## Ge3Si3N8 (space group P-6), Pb substituting for Ge, 1 in 6
TASK results
median optical excitation energy: 10.45 eV

## Sr2SbBr(101) (space group I4_1/amd), t_film = 17.5 Å
HSE12 results
EA: 1.42 eV

## 4H-SnS2 (space group P63mc)
PBEsol+D3 results
theoretical largest energy gap near the Fermi level: 1.194 eV
theoretical gap between the highest occupied and lowest unoccupied levels: 1.194 eV
measured: band gap = 2.22 eV (4-layer polytype, optical absorption)

## Pd2Au6Al(100) (space group C2/m), t_film = 21.1 Å
vdW-DF3-opt2 results
remark: doubtful: it includes the strain energy of another functional's geometry
γ_surf: 1.23 J/m2

## scandium sesquisulfide (space group Fddd), Bi substitutional on S (Bi(S)) (site 1 of 2), sublattice concentration 1/24
r2SCAN results
unit-cell parameter a: 7.409 Å
cell length b: 10.62 Å
lattice constant c: 22.11 Å
doped-site bond distance d_avg, averaged over the 4 nearest neighbours: 2.973 Å
per-atom volume change ΔV/V0: 1.799 %

## Nb3V5(100) (space group Cmmm), t_film = 7.8 Å
optPBE-vdW results
theoretical bandgap: 0.00 eV

## Ti2PdN (space group R-3m), neutral Ti-on-Pd antisite defect (Ti(Pd)), relative to the pure elements, supercell of 28 atoms
PBEsol results
defect formation enthalpy ΔHf: 0.71 eV

## In4P2AsSb (space group I-42m), S substitutional on As (S(As)), sublattice concentration 1/4
PBEsol results
ΔE_sub: -0.13 eV

## K2TiF5(100) (space group Immm), t_film = 4.0 Å
HSE06 results
EA: 0.91 eV

## Ge4Sn4Se3STe4 (space group Pm)
PBEsol results
mass per unit volume: 6.157 g cm⁻³
average distance from each atom to its closest neighbor: 2.831 Å
unit-cell parameter a: 7.216 Å
cell length b: 4.164 Å
lattice constant c: 14.07 Å
conventional unit-cell parameter β: 99.84 deg

## MgHgZn4Te6 (space group P3m1)
PBEsol results
GH: 18.40 GPa
modulus of elasticity (Hill average): 48.62 GPa
C11: 70.68 GPa
C12: 34.09 GPa

## Hf3RhPd2Al3(10-10) (space group P-62m), t_film = 6.2 Å
r2SCAN+D3(BJ)-ATM results
γ_surf: 2.35 J/m2

## Ba2Au3Ge (space group Pmm2)
WC results
mean density of states in a window of roughly ±0.4 eV centred on EF: 0.536 states/eV per atom

## Zr2Nb2Pd(101) (space group I4/mmm), t_film = 9.8 Å
r2SCAN results
mean density of states in a window of roughly ±0.2 eV centred on EF: 1.006 states/eV per atom

## Sc5HfN4(100) (space group C2/m), t_film = 6.7 Å
SG4 results
workfunction: 2.65 eV

## CoNi5 (space group Cmmm)
HSE06 results
theoretical bandgap: 0.00 eV